Crystal, Space group, System, Method, Remark, Result, measured
Sn3TiS6Se2, "P3m1, no. 156", "In-on-Sn substitution (In_Sn) (site 3 of 3), 1 in 12", HSE06+D3(BJ), doubtful, calculated widest gap near the Fermi level 0.889 eV; net spin moment of the cell 0.000 μB; largest spin moment on one atom 0.000 μB, -
Ag2O3, "Fdd2, no. 43", "Pb-on-Ag substitution (Pb_Ag), 1 in 12", HSE, -, calculated widest gap near the Fermi level 1.603 eV; calculated gap between filled and empty levels 0.000 eV, -
Ruddlesden-Popper SnBa2O4, -, "Li-on-Sn substitution (Li_Sn), 1 in 5", HSE, -, calculated widest gap near the Fermi level 2.993 eV; calculated gap between filled and empty levels 0.000 eV; net spin moment of the cell 3 μB; largest spin moment on one atom 0.835 μB, -
AuNa3K2O4, "C2/m, no. 12", "neutral interstitial K (K_i), 30-atom cell", GW (G0W0@r²SCAN), -, calculated widest gap near the Fermi level 1.671 eV; calculated gap between filled and empty levels 1.331 eV, -
CuInBrI3, P1, "Cd substituting for In, 1 in 5", GGA-PBEsol, -, calculated widest gap near the Fermi level 1.272 eV; calculated gap between filled and empty levels 0.000 eV, -
AlLu3O6, "R-3, no. 148", "neutral Al-on-Lu antisite (Al_Lu), 40-atom cell", DSH, -, calculated widest gap near the Fermi level 7.365 eV; calculated gap between filled and empty levels 7.365 eV, -
NbOI3, "C2, no. 5", -, HSE, -, calculated widest gap near the Fermi level 1.541 eV; calculated gap between filled and empty levels 1.541 eV, -
Hg4Cd3STe6, "Cm, no. 8", "Li-on-Hg substitution (Li_Hg) (site 4 of 4), 25% Li", r²SCAN+SOC, -, calculated widest gap near the Fermi level 0.409 eV; calculated gap between filled and empty levels 0.000 eV, -
BaBiBS4, P-1, "Zn substituting for B, 1 in 6", HSE, -, calculated widest gap near the Fermi level 1.828 eV; calculated gap between filled and empty levels 0.000 eV, undoped BaBiBS4 (C2/m): band gap = 2.34 eV (experimental value quoted from Geng et al.)
ZnCdGeO4, "Imma, no. 74", "Hg-on-Zn substitution (Hg_Zn), 1 in 4", r²SCAN, -, calculated widest gap near the Fermi level 0.720 eV; calculated gap between filled and empty levels 0.720 eV, -
AgCNS, "Pnnm, no. 58", "Hg-on-Ag substitution (Hg_Ag), 1 in 8", GW (G0W0@r²SCAN), -, calculated widest gap near the Fermi level 1.375 eV; calculated gap between filled and empty levels 1.274 eV, "AgCNS (C2/c): band gap = 3.4 eV (powder, nanostructure, diffuse reflectance)"
VTiHf2O8, "Pmmm, no. 47", "neutral O vacancy (Vac_O) (next to 2 Hf and 1 V), 36-atom cell", r²SCAN+D3(BJ)-ATM, -, calculated widest gap near the Fermi level 1.437 eV; calculated gap between filled and empty levels 0.000 eV, -
In2Ga4N5As, P3, -, HSE12s, -, calculated widest gap near the Fermi level 1.804 eV; calculated gap between filled and empty levels 1.804 eV, -
cinnabar-type HgSe, "P3221, no. 154", "S-on-Se substitution (S_Se), 1 in 12", DD-PBE0, -, calculated widest gap near the Fermi level 1.403 eV; calculated gap between filled and empty levels 1.403 eV, undoped HgSe (F-43m): band gap = 0.0 eV (zero-gap material)
Cs3CdBr5, I4/mcm, "neutral Cs vacancy (10-fold site), 36-atom cell", LDA, -, calculated widest gap near the Fermi level 3.195 eV; calculated gap between filled and empty levels 0.000 eV, -
VY2AsO8, "I-4m2, no. 119", "neutral interstitial O (O_i), 36-atom cell", HSE, -, calculated widest gap near the Fermi level 4.561 eV; calculated gap between filled and empty levels 4.561 eV, -
TiHf2GeO8, "P2/m, no. 10", "La-on-Hf substitution (La_Hf), 1 in 4", HSE, -, calculated widest gap near the Fermi level 3.344 eV; calculated gap between filled and empty levels 3.344 eV; net spin moment of the cell 1 μB; largest spin moment on one atom 0.760 μB, -
WMoSSe3, P-6m2, -, HSE12, -, calculated widest gap near the Fermi level 1.159 eV; calculated gap between filled and empty levels 1.159 eV, -
Al3Ga3Sc2N8, "Pm, no. 6", -, r²SCAN, -, calculated widest gap near the Fermi level 3.216 eV; calculated gap between filled and empty levels 3.216 eV, -
Al2GaInN4, "I-42m, no. 121", "Mg-on-Al substitution (Mg_Al), 1 in 8", HSE, -, calculated widest gap near the Fermi level 2.579 eV; calculated gap between filled and empty levels 0.000 eV; net spin moment of the cell 1 μB; largest spin moment on one atom 0.176 μB, -
Hf2PbCaO6, "Imm2, no. 44", "neutral O vacancy (V_O) (site 1 of 3), 40-atom cell", BLYP, -, calculated widest gap near the Fermi level 1.972 eV; calculated gap between filled and empty levels 1.192 eV, -
H-type La2Si2O7, P-1, -, HSE, -, calculated widest gap near the Fermi level 6.773 eV; calculated gap between filled and empty levels 6.773 eV, -
Ge5Si, C2, -, HSE, -, calculated widest gap near the Fermi level 1.114 eV; calculated gap between filled and empty levels 1.114 eV, -
AlIn2P3, "C2221, no. 20", "neutral In-on-Al antisite (In_Al), 24-atom cell", HSE12s+SOC, -, calculated widest gap near the Fermi level 2.108 eV; calculated gap between filled and empty levels 2.108 eV, -
RbTe, "Pbam, no. 55", "Ba-on-Rb substitution (Ba_Rb), 1 in 16", HSE, "doubtful: the cells may be in different spin or electronic states, so their differences needn't come from the stated change", calculated widest gap near the Fermi level 1.281 eV, -
Ta2O5, Cmmm, "neutral C interstitial, 28-atom cell", HSE, -, calculated widest gap near the Fermi level 3.063 eV; calculated gap between filled and empty levels 3.063 eV, "undoped Ta2O5 (Amm2): band gap = 4.0 eV (powder, diffuse reflectance)"
Ba3NF3, "P21/m, no. 11", -, LDA, -, calculated widest gap near the Fermi level 1.189 eV; calculated gap between filled and empty levels 1.189 eV, -
In17AlAs18, "R3m, no. 160", -, HSE, -, calculated widest gap near the Fermi level 0.535 eV; calculated gap between filled and empty levels 0.535 eV, -
VNbO5, "Pnma, no. 62", "S-on-O substitution (S_O) (site 4 of 4), 1 in 20", HISS, -, calculated widest gap near the Fermi level 2.719 eV; calculated gap between filled and empty levels 2.719 eV, -
Sn5S6Se4, "P3m1, no. 156", "neutral S vacancy (V_S) (site 5 of 6), 45-atom cell", rVV10, -, calculated widest gap near the Fermi level 0.484 eV; calculated gap between filled and empty levels 0.484 eV, "undoped SnS1.2Se0.8 (alloy, P-3m1): band gap = 1.71 eV (300 K, piezoreflectance)"
BiLa3O3, "C2/m, no. 12", "S-on-O substitution (S_O) (site 3 of 3), 16.7% S", GGA-PBEsol, -, calculated widest gap near the Fermi level 0.240 eV; calculated gap between filled and empty levels 0.240 eV, -
HfSnO4, Cmmm, -, DD-RSH-CAM, -, calculated widest gap near the Fermi level 5.546 eV; calculated gap between filled and empty levels 5.546 eV, -